SrCu2O4 [I41/a]
functional: DFT (PBE)
formation energy per atom: -1.27 eV atom⁻¹

NiInCl<sub>3</sub> [I4/mcm], transition: Néel
functional: r²SCAN+U+rVV10 fit to orders
Weiss temperature θ from a fit to spin-configuration energies: -623 K
magnon bandwidth W from a fit to the energies of magnetic configurations: 135 meV
spin-wave velocity (total-energy mapping): 57.2 km s⁻¹

cristobalite-type BAsO<sub>4</sub>
functional: r2SCAN meta-GGA
formation energy per atom: -1.82 eV atom⁻¹

UO<sub>2</sub>Br<sub>2</sub> [Pnma]
functional: HSE06 hybrid DFT
computed smallest valence-to-conduction band separation at the same k-point: 2.65 eV

Hf2Fe3Co3Si4 [P6/mmm]
functional: r2SCAN meta-GGA
computed band gap: 0.00 eV

UO<sub>3</sub> [P6<sub>3</sub>/mmc], spin-restricted
functional: r²SCAN+U
shear modulus of elasticity: 50.4 GPa
Young's modulus: 138 GPa

NiNb<sub>2</sub>O<sub>6</sub> [P4<sub>2</sub>/mnm]
functional: r²SCAN+U
mass density: 5.55 g/cm3

Ga<sub>3</sub>AsSe<sub>3</sub> [Cm]
functional: DD-r²SCANH with spin-orbit coupling
bandgap difference (lowest direct − fundamental, DD-r2SCANH): 0.04 eV

CdCoO<sub>3</sub> [P-1]
functional: r²SCAN+U
formation energy per atom: -1.06 eV atom⁻¹

BaAl2Se4 [Cccm]
functional: HSE06 hybrid DFT
net magnetic moment μ: 0.00 Bohr magnetons per atom

CaBe2N2 [I4/mcm]
functional: r²SCAN+rVV10
shear modulus of elasticity: 61 GPa
Young's modulus: 158 GPa

CuSnF<sub>6</sub> [P-1]
functional: optB86b-vdW
mass density: 4.71 g/cm3
E<sub>hull</sub> (compound itself excluded from the hull): -36 meV per atom

OsIrB<sub>2</sub> [P-6m2]
functional: r2SCAN meta-GGA
formation energy per atom: -0.23 eV atom⁻¹

RbLuSeBr<sub>2</sub> [Pnma]
functional: r²SCAN+rVV10
formation energy per atom: -1.93 eV atom⁻¹

MnFePd2 [I4/mmm]
functional: r2SCAN meta-GGA
mass density: 9.33 g/cm3
E<sub>coh</sub>: 4.30 eV atom⁻¹
N(E<sub>F</sub>): 0.521 per eV per atom

Zr5Pb3B [P63/mcm]
functional: r2SCAN meta-GGA
formation energy per atom: -0.55 eV atom⁻¹

CaGdRuH<sub>6</sub> [F-43m]
functional: r2SCAN meta-GGA
formation energy per atom: -0.62 eV atom⁻¹

LiPaF<sub>6</sub> [Fm-3m]
functional: r2SCAN meta-GGA
V/N: 17.4 A^3/atom

Rh<sub>8</sub>Hg<sub>3</sub>Zn<sub>3</sub>Sn<sub>2</sub> [Pm-3m]
functional: r2SCAN meta-GGA
V/N: 15.5 A^3/atom

NaBiTi<sub>2</sub>O<sub>6</sub> [R3]
functional: an optimally tuned hybrid with spin-orbit coupling
computed band gap: 3.88 eV
experiment: NaBiTi2O6 (alloy, R3c): band gap = 3.26 eV (diffuse reflectance)

PbTiMoO<sub>6</sub> [P312]
functional: r2SCAN meta-GGA
V/N: 13.6 A^3/atom

Rb2LiAlF6 [Fm-3m]
functional: DFT (PBE)
mass density: 3.79 g/cm3
E<sub>hull</sub> (compound itself excluded from the hull): 17 meV per atom
E<sub>coh</sub>: 4.51 eV atom⁻¹

LiBaF3 [P63/mmc]
functional: HSE06 hybrid DFT
computed band gap: 9.00 eV
experiment: LiBaF3 (Pm-3m): band gap = 9.8 eV

beta-NaAlO<sub>2</sub>
functional: r2SCAN meta-GGA
formation energy per atom: -2.81 eV atom⁻¹
experiment: formation enthalpy = -1130 kJ/mol (298 K, thermochemical tables)